| Compound | Space group | Case | Theory | Remark | Result | observed |
|---|---|---|---|---|---|---|
| c-boron phosphide | - | (110) face, atoms: as cut | band alignment in G0W0 (on r2SCAN's bands) | - | IP (G0W0) 6.39 eV; electron affinity χ at the G_0W_0 level 4.25 eV | - |
| triclinic NaNbO3 (sodium niobium oxide) | P-1 | - | DFT-PBEsol | - | mean atomic volume 13.7 Å3/atom | NaNbO3 (Pbcm): volume = 11.92 Å³/atom (diffraction) |
| trigonal NaTh2Ga2Ge2N2 | P-3m1 | (0001) face | RPBE | - | E_ads of OH (RPBE) -1.59 eV | - |
| NaZr2In3 | P4/mmm | - | r2SCAN+rVV10 | - | mean atomic volume 22.8 Å3/atom | - |
| orthorhombic SiCl2 (silicon dichloride) | Cmcm | - | r2SCAN+rVV10 | - | E_f -1.17 eV atom⁻¹ | - |
| tetragonal Ba4AcIn2SnO10 | P4/mmm | - | DFT-r2SCAN | - | crystallographic density Dx 6.96 g/cm^3; decomposition energy ΔEd (compound minus competing phases) 44 meV/atom; cohesive energy (E_coh) 5.20 eV atom⁻¹; DOS at EF 0.09 per eV per atom | - |
| trigonal In18RuMoReO36 | P3 | - | DFT-r2SCAN | - | mean atomic volume 12.3 Å3/atom | - |
| orthorhombic RaAgAuGeS4 | P21212 | - | DFT-HSE06 | - | valence-band Nv*K* at the HSE06 level 1.3; smallest principal hole effective mass (HSE06) 0.64 m_0; HSE06-calculated hole mass mh along the highest-mass direction 1.31 m_0; minimum vertical separation between the two highest valence bands near the VBM (HSE06) 1.12 eV; assured hole Fermi surface complexity factor (HSE06) 1.3; assured hole DOS mass mdh calculated with the HSE06 hybrid functional 1.13 m_0 | - |
| delafossite cuprous aluminate | R-3m | - | r2SCAN+rVV10 | - | crystallographic density Dx 5.18 g/cm^3; decomposition energy ΔEd (compound minus competing phases) -20 meV/atom; cohesive energy (E_coh) 5.72 eV atom⁻¹ | density = 5.104 g/cm³ (rhombohedral, X-ray) |
| trigonal LiTa6Nb12C15S6 | P-31m | - | DFT-r2SCAN | - | shear modulus of elasticity 83 GPa; modulus of elasticity in tension 204 GPa | - |
| trigonal Hf5Cd2B8 | P-3m1 | - | DFT-r2SCAN | - | shear modulus of elasticity 103 GPa; modulus of elasticity in tension 259 GPa | - |
| Zr3SnC2 | P63/mmc | (0001) surface | DFT-r2SCAN | - | surface energy γ 1.95 J/m² | - |
| cubic Hf3InN | Pm-3m | - | DFT-r2SCAN | - | mean atomic volume 17.6 Å3/atom | - |
| MgScInS4 | P-4m2 | - | DFT-HSE06 | - | calculated direct band gap 3.03 eV; calculated band-gap energy (incl. SOC) 2.97 eV | - |
| NdInSbN | P63mc | - | DFT-HSE06 | 4f moments left out | magnetization M 0.00 μ_B/atom | - |
| tetragonal ordered Hf0.5Zr0.5O2 | P-4m2 | - | DFT-HSE06 | - | calculated Eg 5.95 eV | - |
| CsTa3W6Si18N36 | P-6m2 | - | DFT-r2SCAN | - | E_f -1.15 eV atom⁻¹ | - |
| Sc9Mg3O2 | P-3m1 | - | DFT-r2SCAN | - | incompressibility 73 GPa | - |
| orthorhombic Al2TeO6 | Pbcn | (130) face | DFT-r2SCAN | - | surface energy γ 1.75 J/m² | - |
| rhombohedral Sc2ON | R-3m | (10-14) face | DFT-r2SCAN | - | surface energy γ 1.39 J/m² | - |
| orthorhombic Pr2NiSn6 | Cmmm | (041) face, ISPIN = 1 | DFT-r2SCAN | - | WF 3.81 eV | - |
| TlBi8In2RhTa4O28 | P1 | - | DFT-HSE06 | - | magnetization M 0.00 μ_B/atom | - |
| orthorhombic Na2CuSb | Cmcm | - | r2SCAN+rVV10 | - | shear modulus of elasticity 17 GPa; modulus of elasticity in tension 43 GPa | - |
| rhombohedral Zr13Hg6N8 | R-3m | (0001) face | DFT-r2SCAN | on (0001), nearest to Hg | r²SCAN barrier height ΔE‡ for dissociating adsorbed H2O 1.37 eV; r2SCAN H2O(g) dissociative chemisorption barrier 1.11 eV; ETS for H2O dissociation in r2SCAN 1.11 eV | - |